DFT results

crystal; symmetry; system; theory; remark; result; experiment
B4N3P; P-6m2, hexagonal; -; GFN1-xTB (tight binding); doubtful: it relaxed to a cell whose proportions differ from the given one's by over 8%; "shear modulus (Hill average) 45.76 GPa; Young's modulus (Hill average) 121.4 GPa; elastic constant C11 598.4 GPa; elastic constant C12 336.6 GPa; elastic constant C13 8.39 GPa; elastic constant C33 20.28 GPa"; -
GaAgSTe; R3m, rhombohedral; -; PET-MAD-S 1.6+D3(BJ) (machine-learned potential); -; "shear modulus (Hill average) 13.12 GPa; Young's modulus (Hill average) 36.10 GPa; elastic constant C11 77.09 GPa; elastic constant C12 44.54 GPa; elastic constant C13 29.14 GPa; elastic constant C33 75.58 GPa"; -
HfZrNb2W2; Pmma; -; PET-OMAD-S (machine-learned potential); -; "shear modulus (Hill average) 45.27 GPa; Young's modulus (Hill average) 124.8 GPa"; -
SnBi2CaO6; R-3, rhombohedral; -; DFT-PBE; -; "shear modulus (Hill average) 43.71 GPa; Young's modulus (Hill average) 108.6 GPa; elastic constant C11 143.4 GPa; elastic constant C12 58.93 GPa; elastic constant C13 27.47 GPa"; -
ordered Bi2S1.5Te1.5; P2/m, monoclinic; -; MACE-MPA-0+D3(BJ) (machine-learned potential); -; "shear modulus (Hill average) 16.72 GPa; Young's modulus (Hill average) 43.70 GPa"; -
Ga2AlSb3; Imm2, orthorhombic; under an applied pressure of 8 GPa; PET-OMat-S (machine-learned potential); -; "shear modulus (Hill average) 29.29 GPa; Young's modulus (Hill average) 78.40 GPa; Poisson's ratio (Hill average) 0.339; longitudinal speed of sound in a polycrystal 4.643 km/s; transverse speed of sound in a polycrystal 2.294 km/s; elastic Debye temperature 257.4 K"; -
ordered YIn0.5Ga0.5O3; P-6m2, hexagonal; -; SevenNet-0 (machine-learned potential); -; "shear modulus (Hill average) 56.23 GPa; Young's modulus (Hill average) 149.9 GPa; elastic constant C11 217.8 GPa; elastic constant C12 119.9 GPa; elastic constant C13 118.8 GPa; elastic constant C33 201.0 GPa"; -
GaTlS2; P-6m2, hexagonal; -; PBE+D3(BJ); -; "shear modulus (Hill average) 16.47 GPa; Young's modulus (Hill average) 41.80 GPa; elastic constant C11 77.11 GPa; elastic constant C12 23.78 GPa; elastic constant C13 12.30 GPa"; -
MoTiN2; P-3m1, trigonal; -; SevenNet-l3i5 (machine-learned potential); -; "shear modulus (Hill average) 84.28 GPa; Young's modulus (Hill average) 228.9 GPa; elastic constant C11 379.9 GPa; elastic constant C12 222.8 GPa; elastic constant C13 160.6 GPa; elastic constant C33 583.0 GPa"; -
Ni3CoGe2Si2; Pm, monoclinic; -; SevenNet-l3i5 (machine-learned potential); -; "shear modulus (Hill average) 45.40 GPa; Young's modulus (Hill average) 124.5 GPa"; -
zinc-blende Si0.5Ge0.5; -; -; DFT-PBE; -; "shear modulus (Hill average) 55.87 GPa; Young's modulus (Hill average) 133.9 GPa; elastic constant C11 130.1 GPa; elastic constant C12 45.75 GPa; elastic constant C44 67.46 GPa"; -
ordered Hg0.5Zn0.5S; P3m1, trigonal; -; Stillinger-Weber (force field); -; "shear modulus (Hill average) 28.09 GPa; Young's modulus (Hill average) 76.07 GPa; elastic constant C11 130.3 GPa; elastic constant C12 67.37 GPa; elastic constant C13 63.92 GPa; elastic constant C33 130.1 GPa"; -
NiPdPtMn3; Pmm2, orthorhombic; -; PET-OMat-S (machine-learned potential); not the ground state; "shear modulus (Hill average) 42.30 GPa; Young's modulus (Hill average) 113.3 GPa; Poisson's ratio (Hill average) 0.339; longitudinal speed of sound in a polycrystal 4.114 km/s; transverse speed of sound in a polycrystal 2.031 km/s; elastic Debye temperature 280.5 K"; -
BP; P-6m2, hexagonal; -; r²SCAN+rVV10; -; "shear modulus (Hill average) 46.81 GPa; Young's modulus (Hill average) 115.3 GPa; elastic constant C11 417.4 GPa; elastic constant C12 110.9 GPa; elastic constant C13 -1.13 GPa"; BP (F-43m): shear modulus 136 GPa, Young's modulus 324 GPa
ordered HgS0.25Se0.5Te0.25; P3m1, trigonal; -; PET-MAD-S 1.6 (machine-learned potential); -; "shear modulus (Hill average) 13.27 GPa; Young's modulus (Hill average) 36.24 GPa; elastic constant C11 62.54 GPa; elastic constant C12 37.83 GPa; elastic constant C13 31.54 GPa; elastic constant C33 76.83 GPa"; -
PdTi; Pm-3m, cubic; in the HfPd lattice; MACE-MPA-0 (machine-learned potential); -; "shear modulus (Hill average) 16.47 GPa; Young's modulus (Hill average) 45.97 GPa; elastic constant C11 84.20 GPa; elastic constant C12 67.40 GPa; elastic constant C44 25.80 GPa; Poisson's ratio (Hill average) 0.395"; -
CrN; I4/mmm; -; PET-OMat-S (machine-learned potential); -; "shear modulus (Hill average) 135.2 GPa; Young's modulus (Hill average) 330.2 GPa; Poisson's ratio (Hill average) 0.221; longitudinal speed of sound in a polycrystal 7.785 km/s; transverse speed of sound in a polycrystal 4.657 km/s; elastic Debye temperature 743.4 K"; "CrN (B1-NaCl, Fm-3m): Young's modulus 400 GPa; CrN (Fm-3m): Poisson's ratio 0.22 (film)"
ZrGeO4; Pmn2_1, orthorhombic; -; rigid-ion Morse (force field); -; "shear modulus (Hill average) 120.8 GPa; Young's modulus (Hill average) 315.3 GPa; Poisson's ratio (Hill average) 0.305; longitudinal speed of sound in a polycrystal 8.700 km/s; transverse speed of sound in a polycrystal 4.607 km/s; elastic Debye temperature 687.6 K"; -
ordered Ge2.5Sn0.5N4; Pm, monoclinic; -; PET-MAD-S 1.6 (machine-learned potential); -; "shear modulus (Hill average) 67.48 GPa; Young's modulus (Hill average) 177.3 GPa"; -
InN; P6_3/mmc, hexagonal; -; rev-vdW-DF2; -; "shear modulus (Hill average) 32.44 GPa; Young's modulus (Hill average) 90.72 GPa; energy relative to the wurtzite structure 344.2 meV/atom; Poisson's ratio (Hill average) 0.398"; -
ordered Cd0.25Hg0.25Zn0.5S; P3m1, trigonal; -; Stillinger-Weber (force field); -; "shear modulus (Hill average) 33.16 GPa; Young's modulus (Hill average) 87.77 GPa; elastic constant C11 134.2 GPa; elastic constant C12 59.72 GPa; elastic constant C13 56.53 GPa; elastic constant C33 131.9 GPa"; -
Fe2CrB3; Amm2, orthorhombic; -; MACE-MPA-0 (machine-learned potential); -; "shear modulus (Hill average) 178.0 GPa; Young's modulus (Hill average) 425.5 GPa"; -
Cd5MgSe3Te3; P3m1, trigonal; -; PET-OMat-S (machine-learned potential); -; "shear modulus (Hill average) 13.60 GPa; Young's modulus (Hill average) 36.52 GPa; elastic constant C11 58.80 GPa; elastic constant C12 31.90 GPa; elastic constant C13 26.05 GPa; elastic constant C33 63.01 GPa"; -
NbScSr4Se8; C2/m, monoclinic; -; MACE-MPA-0 (machine-learned potential); -; "shear modulus (Hill average) 18.29 GPa; Young's modulus (Hill average) 48.47 GPa"; -
Ag3Co; P-6m2, hexagonal; -; MACE-MPA-0 (machine-learned potential); -; "shear modulus (Hill average) 32.92 GPa; Young's modulus (Hill average) 88.99 GPa; elastic constant C11 160.1 GPa; elastic constant C12 96.09 GPa; elastic constant C13 57.76 GPa; elastic constant C33 159.3 GPa"; -
InCu2ScO4; C2/m, monoclinic; -; SevenNet-l3i5 (machine-learned potential); -; "shear modulus (Hill average) 36.50 GPa; Young's modulus (Hill average) 99.75 GPa; Poisson's ratio (Hill average) 0.366; longitudinal speed of sound in a polycrystal 5.691 km/s; transverse speed of sound in a polycrystal 2.613 km/s; elastic Debye temperature 367.0 K"; -
MnTiPb2O6; P4/mmm, tetragonal; -; SevenNet-l3i5 (machine-learned potential); -; "shear modulus (Hill average) 78.41 GPa; Young's modulus (Hill average) 201.2 GPa; elastic constant C11 235.5 GPa; elastic constant C12 107.7 GPa; elastic constant C13 104.7 GPa; elastic constant C33 290.9 GPa"; -
Co8IrTa2Al; Cm, monoclinic; -; PET-OMat-S (machine-learned potential); -; "shear modulus (Hill average) 98.00 GPa; Young's modulus (Hill average) 249.9 GPa"; -
Zn4SeO7; F-43m, cubic; -; PET-MAD-S 1.6 (machine-learned potential); -; "shear modulus (Hill average) 30.99 GPa; Young's modulus (Hill average) 86.41 GPa; elastic constant C11 152.8 GPa; elastic constant C12 128.2 GPa; elastic constant C44 56.44 GPa; Poisson's ratio (Hill average) 0.394"; -
ordered ZnS0.1Se0.8Te0.1; Cm, monoclinic; -; Stillinger-Weber (force field); -; "shear modulus (Hill average) 30.34 GPa; Young's modulus (Hill average) 79.68 GPa; Poisson's ratio (Hill average) 0.313; longitudinal speed of sound in a polycrystal 4.632 km/s; transverse speed of sound in a polycrystal 2.417 km/s; elastic Debye temperature 282.7 K"; -
HfSe2; P6_3/mmc, hexagonal; -; PBE+D3(BJ); -; "shear modulus (Hill average) 18.74 GPa; Young's modulus (Hill average) 48.64 GPa; energy relative to the octahedral (1T) structure 176.9 meV/atom; Poisson's ratio (Hill average) 0.298"; -
Ti2SnHfO8; P2, monoclinic; -; PET-OMat-S (machine-learned potential); -; "shear modulus (Hill average) 44.94 GPa; Young's modulus (Hill average) 124.0 GPa; Poisson's ratio (Hill average) 0.379; longitudinal speed of sound in a polycrystal 6.460 km/s; transverse speed of sound in a polycrystal 2.849 km/s; elastic Debye temperature 407.0 K"; -